Simulation summary

[PET-OMat-S (machine-learned potential)] CaFe2Si2 (I4/mmm), +2% uniaxial strain along [100], other dimensions held: wavenumber of the lowest-lying optical phonon at the Brillouin zone centre (negative if imaginary) = 187.0 cm⁻¹
[DFT (LDA)] Zr2Cu2GeSiSb2 (P-4m2): density of states within about 0.2 eV of the Fermi energy = 0.228 states/eV per atom
[WC] Bi4O7 (P-1): computed Eg (direct) = 1.330 eV [experiment: band gap 1.82 eV (powder, UV-vis diffuse reflectance)]
[rev-vdW-DF2] ordered SnS1.5Se0.5 (P3m1): average volume per atom = 22.8 Å3/atom
[DFT-r2SCAN] GePtO4 (I4_1md): wavenumber of the lowest-lying optical phonon at the Brillouin zone centre (negative if imaginary) = 71.24 cm⁻¹
[optB86b-vdW] Sc2Te2Se (Cc): average volume per atom = 27.9 Å3/atom
[DFT-r2SCAN] HfFe5S6 (P-31m) (remark: not the ground state): average volume per atom = 14.1 Å3/atom
[DFT-r2SCAN] CoTa5 (Cmmm): density of states within about 0.2 eV of the Fermi energy = 0.663 states/eV per atom, spin polarization around the Fermi energy = -5.30 %, max. atomic spin moment ms = 1.429 Bohr magnetons